We ran SevenNet-0 (machine-learned potential) on RuCo2Si6 [P-3m1] and found that its V/N is 13.6 Å3/atom.

We ran RPBE on rock-salt titanium nitride and found that its V/N is 9.7 Å3/atom. As measured, it has a volume of 9.51 Å³/atom (diffraction).

When monoclinic Al3AgLi2O6 [C2/m] is calculated with PBE, the calculated minimum direct energy gap is 2.785 eV.

When tetragonal ZnHgOsCr [P4mm] (at 8 GPa) is calculated with PBEsol, the V/N is 14.6 Å3/atom.

When β-silicon nitride (started as P63) is calculated with GLLB-SC, the calculated band gap is 7.09 eV. In the lab, Si3N4 (amorphous) shows a band gap of 5.0 eV (298 K).

When trigonal MoW3S6Se2 [P3m1] (+1.5% uniaxial strain along [11-20]) is calculated with optB88-vdW, the electron effective mass m* is 0.67 m₀.

We ran PBEsol on tetragonal Al2YLaO6 [I-42m] (+2.4% biaxial strain in the (001) plane) and found that its V/N is 10.7 Å3/atom.

When MoP [P-6m2] (-1.6% uniaxial strain along [0001]) is calculated with LDA (VWN), the DOS within ~0.2 eV of E_F is 0.397 states/eV per atom and the average Fermi velocity is 6.154 10⁵ m/s.

We ran rev-vdW-DF2 on monoclinic WSnS4 [P2/m] (at 3 GPa) and found that its V/N is 19.7 Å3/atom.

We ran AM05 on tetragonal MgSrTe2 [P4/mmm] (remark: doubtful: the gap is so narrow that the bands may be crossed or inverted) and found that its calculated band gap is 0.05 eV.

We ran LDA on HfCoSi [F-43m] (remark: doubtful: it includes the strain energy of another functional's geometry) and found that its formation enthalpy is -0.64 eV per atom.

When tetragonal In2AlGaMn2 [P4mm] is calculated with SCAN (remark: not the ground state; doubtful: it includes the strain energy of another functional's geometry), the formation enthalpy is -0.09 eV per atom.